Crystal & Space group & Method & Result & observed \\
\hline
Mg2CdZn2Te5 & I-4m2, No. 119 & Boltzmann equation in r2SCAN+rVV10 & fractional contribution of intermode tunnelling to κph at room temperature from the phonon Boltzmann equation in r2SCAN 2.10 %; κL,max/κL,min at room temperature (r2SCAN, BTE) 1.71; lowest directional κL at room temperature (r2SCAN, phonon BTE) 3.79 W/(m K); ⟨Γ/ω⟩ (phonon BTE, r2SCAN, 300 K) 1.22 %; direction-averaged lattice thermal conductivity κL at room temperature from dispersion-corrected r2SCAN 5.6 W/(m K) & - \\
CdIn2SiAs4 & I-42m, No. 121 & Boltzmann equation in r2SCAN+rVV10 & fractional contribution of intermode tunnelling to κph at room temperature from the phonon Boltzmann equation in r2SCAN 0.96 %; κL,max/κL,min at room temperature (r2SCAN, BTE) 1.14; lowest directional κL at room temperature (r2SCAN, phonon BTE) 7.89 W/(m K); ⟨Γ/ω⟩ (phonon BTE, r2SCAN, 300 K) 0.95 %; r2SCAN BTE lattice thermal conductivity at room temperature, averaged over x, y and z 8.62 W/(m K) & - \\
ZnSnAsP & I212121 & Boltzmann equation in r2SCAN+rVV10 & fractional contribution of intermode tunnelling to κph at room temperature from the phonon Boltzmann equation in r2SCAN 0.00 %; lattice thermal conductivity anisotropy κ_max/κ_min at room temperature (dispersion-corrected r2SCAN) 1.11; κ_lat along the lowest-conductivity axis (T = 300 K, r2SCAN+rVV10) 23.39 W/(m K); mean relative phonon linewidth at room temperature (dispersion-corrected r2SCAN) 0.9 %; r2SCAN BTE lattice thermal conductivity at room temperature, averaged over x, y and z 24.61 W/(m K) & ZnSnAsP (alloy, I-42d): thermal conductivity = 2.3 W/(m K) (300 K, flash thermal diffusivity) \\
ScAsS3 & P2_1/m, No. 11 & Boltzmann equation in r2SCAN+D4 & fractional contribution of intermode tunnelling to κph at room temperature from the phonon Boltzmann equation in r2SCAN 3.36 %; r2SCAN BTE lattice thermal conductivity at room temperature, averaged over x, y and z 5.66 W/(m K); mean relative phonon linewidth at room temperature (dispersion-corrected r2SCAN) 1.9 %; lowest directional κL at room temperature (r2SCAN, phonon BTE) 1.36 W/(m K); lattice thermal conductivity anisotropy κ_max/κ_min at room temperature (dispersion-corrected r2SCAN) 7.2 & - \\
BaSr3Zr4O12 & Pm, No. 6 & Boltzmann equation in r2SCAN & fractional contribution of intermode tunnelling to κph at room temperature from the phonon Boltzmann equation in r2SCAN 26.11 %; κL,max/κL,min at room temperature (r2SCAN, BTE) 1.12; lowest directional κL at room temperature (r2SCAN, phonon BTE) 2.51 W/(m K); mean fractional phonon linewidth ⟨Γ/ω⟩ at room temperature from r²SCAN 3.8 %; r2SCAN BTE lattice thermal conductivity at room temperature, averaged over x, y and z 2.68 W/(m K) & - \\
MgCdO2 & R-3m & Boltzmann equation in r2SCAN & fractional contribution of intermode tunnelling to κph at room temperature from the phonon Boltzmann equation in r2SCAN 3.80 %; κL,max/κL,min at room temperature (r2SCAN, BTE) 1.12; lowest directional κL at room temperature (r2SCAN, phonon BTE) 8.11 W/(m K); ⟨Γ/ω⟩ (phonon BTE, r2SCAN, 300 K) 2.54 %; r2SCAN BTE lattice thermal conductivity at room temperature, averaged over x, y and z 8.74 W/(m K) & - \\
monoclinic hafnium molybdate & C2/c, No. 15 & Boltzmann equation in r2SCAN+rVV10 & fractional contribution of intermode tunnelling to κph at room temperature from the phonon Boltzmann equation in r2SCAN 15.93 %; κL,max/κL,min at room temperature (r2SCAN, BTE) 1.56; lowest directional κL at room temperature (r2SCAN, phonon BTE) 2.02 W/(m K); ⟨Γ/ω⟩ (phonon BTE, r2SCAN, 300 K) 2.51 %; direction-averaged lattice thermal conductivity κL at room temperature from dispersion-corrected r2SCAN 2.55 W/(m K) & - \\
ZrIrBi & F-43m, No. 216 & Boltzmann equation in r2SCAN & fractional contribution of intermode tunnelling to κph at room temperature from the phonon Boltzmann equation in r2SCAN 0.28 %; κL,max/κL,min at room temperature (r2SCAN, BTE) 1.00; lowest directional κL at room temperature (r2SCAN, phonon BTE) 12.53 W/(m K); ⟨Γ/ω⟩ (phonon BTE, r2SCAN, 300 K) 0.48 %; average lattice thermal conductivity at room temperature (r2SCAN) 12.5 W/(m K) & - \\
CuPt-ordered In0.5Ga0.5P & - & Boltzmann equation in r2SCAN & fractional contribution of intermode tunnelling to κph at room temperature from the phonon Boltzmann equation in r2SCAN 0.00 %; κL,max/κL,min at room temperature (r2SCAN, BTE) 1.08; lowest directional κL at room temperature (r2SCAN, phonon BTE) 42.46 W/(m K); ⟨Γ/ω⟩ (phonon BTE, r2SCAN, 300 K) 0.50 %; r2SCAN BTE lattice thermal conductivity at room temperature, averaged over x, y and z 44.79 W/(m K); average lattice thermal conductivity at room temperature for a grain size of 20 nm (r2SCAN) 5.1 W/(m K) & - \\
defect chalcopyrite CdGa2Se4 & I-4 & Boltzmann equation in r2SCAN+rVV10 & fractional contribution of intermode tunnelling to κph at room temperature from the phonon Boltzmann equation in r2SCAN 1.05 %; κL,max/κL,min at room temperature (r2SCAN, BTE) 1.19; lowest directional κL at room temperature (r2SCAN, phonon BTE) 4.49 W/(m K); ⟨Γ/ω⟩ (phonon BTE, r2SCAN, 300 K) 0.95 %; r2SCAN BTE lattice thermal conductivity at room temperature, averaged over x, y and z 4.77 W/(m K) & - \\
Ag2BeGeTe4 & I-4, No. 82 & Boltzmann equation in r2SCAN+rVV10 & fractional contribution of intermode tunnelling to κph at room temperature from the phonon Boltzmann equation in r2SCAN 5.13 %; κL,max/κL,min at room temperature (r2SCAN, BTE) 1.21; lowest directional κL at room temperature (r2SCAN, phonon BTE) 1.41 W/(m K); mean relative phonon linewidth at room temperature (dispersion-corrected r2SCAN) 2.8 %; r2SCAN BTE lattice thermal conductivity at room temperature, averaged over x, y and z 1.61 W/(m K) & - \\
AuGeAs & C2 & Boltzmann equation in r2SCAN+rVV10 & fractional contribution of intermode tunnelling to κph at room temperature from the phonon Boltzmann equation in r2SCAN 0.19 %; κL,max/κL,min at room temperature (r2SCAN, BTE) 2.15; lowest directional κL at room temperature (r2SCAN, phonon BTE) 11.77 W/(m K); ⟨Γ/ω⟩ (phonon BTE, r2SCAN, 300 K) 0.46 %; r2SCAN BTE lattice thermal conductivity at room temperature, averaged over x, y and z 20.53 W/(m K); mean phonon thermal conductivity κph at room temperature and 20 nm grain size calculated using r2SCAN with van der Waals corrections 3.546 W/(m K) & - \\
CaAs2O6 & P-31m, No. 162 & Boltzmann equation in r2SCAN & fractional contribution of intermode tunnelling to κph at room temperature from the phonon Boltzmann equation in r2SCAN 1.92 %; κL,max/κL,min at room temperature (r2SCAN, BTE) 2.80; lowest directional κL at room temperature (r2SCAN) 7.75 W/(m K); ⟨Γ/ω⟩ (phonon BTE, r2SCAN, 300 K) 0.85 %; r2SCAN BTE lattice thermal conductivity at room temperature, averaged over x, y and z 17.07 W/(m K) & - \\
SrRuO4 & I4_1/a, No. 88 & Boltzmann equation in r2SCAN & fractional contribution of intermode tunnelling to κph at room temperature from the phonon Boltzmann equation in r2SCAN 22.36 %; mean fractional phonon linewidth ⟨Γ/ω⟩ at room temperature from r²SCAN 4.4 % & - \\
CdGaPS & R3m, No. 160 & Boltzmann equation in r2SCAN+rVV10 & fractional contribution of intermode tunnelling to κph at room temperature from the phonon Boltzmann equation in r2SCAN 0.28 %; κL,max/κL,min at room temperature (r2SCAN, BTE) 1.34; lowest directional κL at room temperature (r2SCAN, phonon BTE) 15.56 W/(m K); ⟨Γ/ω⟩ (phonon BTE, r2SCAN, 300 K) 0.70 %; r2SCAN BTE lattice thermal conductivity at room temperature, averaged over x, y and z 19.08 W/(m K) & - \\
wurtzite-stannite copper zinc silicon selenide & - & Boltzmann equation in r2SCAN & fractional contribution of intermode tunnelling to κph at room temperature from the phonon Boltzmann equation in r2SCAN 2.86 %; κL,max/κL,min at room temperature (r2SCAN, BTE) 1.28; lowest directional κL at room temperature (r2SCAN, phonon BTE) 4.22 W/(m K); ⟨Γ/ω⟩ (phonon BTE, r2SCAN, 300 K) 2.15 %; average lattice thermal conductivity at room temperature (r2SCAN) 4.88 W/(m K) & - \\